Simulation summary

formula, space group, case, functional, remark, result, lab value
InSb3Se3Te3, -, "atomically thin sheet, in the unit cell of BiSb3Se3Te3", GGA-PBEsol, doubtful, EA 4.92 eV, -
GeSb2Se4, I-4m2, -, GGA-PBEsol, -, lowest optical-branch frequency at the BZ center (negative for an imaginary mode) -107.8 cm-1, -
WSeTe, -, "sheet, +4.5% biaxial strain in its plane", GGA-PBE, -, "strain energy 47.70 meV atom⁻¹; average in-plane stress σ2D (+ tensile, − compressive) 4.573 N/m", -
baddeleyite-type TiO2, -, shear strain of +3% between the [001] and [010] directions, GGA-PBE, -, strain energy 1.246 meV atom⁻¹; shear stress τ 1.317 GPa, -
ZrTe2, -, atomically thin sheet, SevenNet-l3i5 (machine-learned potential), -, ΔHf -0.88 eV atom⁻¹, -
LaYSc2O6, P-3m1, -, mBJ, -, direction-averaged hole mass mh (harmonic mean) 2.078 m_e, -
Ga3PSb2, I4/mmm, in the unit cell of In3PSb2, DFT-LDA, -, DOS within ~0.2 eV of EF 0.611 states/eV per atom, -
Fe2CoNi2, R-3m, under biaxial strain of -0.75% in the (0001) plane, GGA-PBEsol, -, strain perpendicular to the (0001) plane 0.388 %, -
BaPd2Bi2, P4/mmm, -, revPBE, -, DOS within ~0.2 eV of EF 0.486 states/eV per atom, -
Li2NiW2O8, P-1, under biaxial strain of -0.5% in the (010) plane, GGA-PBEsol, -, cell parameter a 4.860 Å; unit-cell parameter b 5.553 Å; cell length c 5.766 Å; mass per unit volume 7.203 g/cm^3; mean NN distance 1.874 Å; minimum first-shell coordination distance d_min of Ni 1.990 Å, "Li2NiW2O8 (triclinic, P-1): a = 4.904, b = 5.597, c = 5.836 Å (300 K, powder XRD refinement, on the paper's own axes)"
PbGeZr2O6, P4/mmm, -, GGA-PBE, doubtful, direction-averaged hole mass mh (harmonic mean) 1.787 m_e, -
MgZn3Te4, I-42m, -, PET-OMAD-S (machine-learned potential), -, average volume per atom 29.3 A^3/atom, -
Mg4H2O5, P-3m1, +1% uniaxial deformation along [1-100], DFT-LDA, -, computed minimum direct energy gap 4.138 eV, -
Y2Zr2O7, Fd-3m, "biaxially strained by -2.4% in the (001) plane, cell otherwise fixed", GGA-PBEsol, -, strain energy 20.53 meV atom⁻¹; mean in-plane stress σ∥ (positive = tensile) -11.15 GPa, -
wurtzite GaP, P6_3mc, at a pressure of 1.5 GPa, rev-vdW-DF2, -, ΔH relative to P63/mmc -495.9 meV atom⁻¹, -
CrS2, Fd-3m, spin-restricted, DFT-LDA, -, computed band gap 0.00 eV, -